First-principles data

We ran PBEsol on neutral Sb_Ta in Zr5TaSb2 in C2/c (32-atom cell) and found that its density of states within about 0.4 eV of the Fermi level is 0.858 states/eV per atom.

We ran HSE06 on the (11-20) surface of Ta3MoGa2C2 in P3m1 (7.7 Å film) (remark: doubtful: it includes the strain energy of another functional's geometry) and found that its surface energy is 2.75 J/m².

We ran HSE06 on YbH2O2Cl(010) in P21/m (7.0 Å film) (remark: doubtful: it includes the strain energy of another functional's geometry) and found that its surface energy is 0.45 J/m².

We ran PBEsol on Pb_Al in γ-TiAl in P4/mmm (1 in 16) and found that its density of states within about 0.4 eV of the Fermi level is 0.857 states/eV per atom.

We ran PBEsol on neutral Zr_Sb in Zr4AlC2Sb in P-6m2 (32-atom cell, from the pure elements) and found that its formation energy is 1.81 eV.

When Ti3Fe3AsP2 in P-62m is calculated with rSCAN (remark: doubtful: it includes the strain energy of another functional's geometry), the energy of mixing from TiFeP and TiFeAs in the P-62m structure is 10.12 meV/atom.

We ran r²SCAN on Ag substituting for Au in CaAu2Zn2Ga2 in R-3m (12.5% Ag) and found that its density of states within about 0.4 eV of the Fermi level is 0.351 states/eV per atom.

We ran r²SCAN on the (11-20) surface of Cd3ZnS2Te2 in P3m1 (4.3 Å film) and found that its surface energy is 0.25 J/m².

We ran LAK on ordered Si0.5Sn0.375Ge0.125 in P-43m and found that its formation energy is 0.18 eV per atom.

When ScTlGeBr6(11-20) in P312 (7.0 Å film) is calculated with HSE06, the calculated smallest direct gap is 4.046 eV.

We ran HSE12s on Mg3BN3(110) in P4/mmm (10.9 Å film) (remark: doubtful: it includes the strain energy of another functional's geometry) and found that its surface energy is 0.79 J/m².

We ran MACE-MPA-0 (machine-learned potential) on P_O in RbAgO2 in C2/c (1 in 16) and found that its substitution energy is 2.60 eV.

When anatase-type ZrO2(110) (4.2 Å film) is calculated with r²SCAN, the calculated smallest direct gap is 3.248 eV. Experiment gives bulk ZrO2 (monoclinic, P21/c) a smallest direct gap of 5.3 eV (electron energy loss spectroscopy).

We ran MACE-MPA-0 (machine-learned potential) on Li3TbBi2 in P-3m1 and found that its volume is 22.7 Å³ per atom. When it is measured, the volume is 22.48 Å³/atom (200 K, diffraction).

We ran BEEF-vdW on Al_V in 1T-VS2 (11.1% Al) (remark: doubtful: it relaxed to a cell whose proportions differ from the given one's by over 8%) and found that its density of states within about 0.4 eV of the Fermi level is 0.541 states/eV per atom, its spin polarisation near the Fermi level is 31.89 %, its net spin moment of the cell is 6.026 μB and its largest spin moment on one atom is 0.826 μB.

When the (110) surface of Ti3MoGa2 in P4/mmm (11.3 Å film) is calculated with HSE06 (remark: doubtful: it includes the strain energy of another functional's geometry), the surface energy is 2.06 J/m².